Calculated properties

When FeNi (space group P4/nmm) (ε_biax = +2% in the (110) plane, all other strains zero) is calculated with vdW-DF, the net magnetization is 1.61 μB per atom. Experiment gives unstrained Fe0.5Ni0.5 (alloy, Fm-3m) a saturation moment per atom of 1.65 μB (magnetisation).

When Ga2InN6Sc3 (space group P3m1) is calculated with r2SCANh, the computed VBM–CBM gap is 2.14 eV.